compound, space group, functional, result, measured
CdZn3S3Se, "P3m1, trigonal", HLE16, conduction-band effective mass 0.26 m_e, -
ordered Cs0.5Rb0.5Au, "P4/mmm, tetragonal", PBEsol, Debye temperature from elastic wave velocities 107.1 K, -
rock-salt ZnO, "Fm-3m, cubic", LDA, compression modulus 209 GPa, "bulk modulus 202.5 GPa (powder, 300 K, high-pressure X-ray diffraction)"
BeZn3S4, "I-42m, tetragonal", PET-OMAD-S (machine-learned potential), frequency of the lowest Γ-point optical mode (negative values denote imaginary frequencies) 101.3 cm^-1, -
CaB2GeO6, "R-3, rhombohedral", B3LYP, compression modulus 134 GPa, -
BaHfS3, "C2/m, monoclinic", M11-L, harmonic mean of the directional hole effective masses 0.639 m_e, -
Ti2Ni2Si, Immm, PET-OMat-S (machine-learned potential), V/N 13.6 Å^3/atom, -
Ca4PBr5, "C2/m, monoclinic", r2SCAN, V/N 30.7 Å^3/atom, -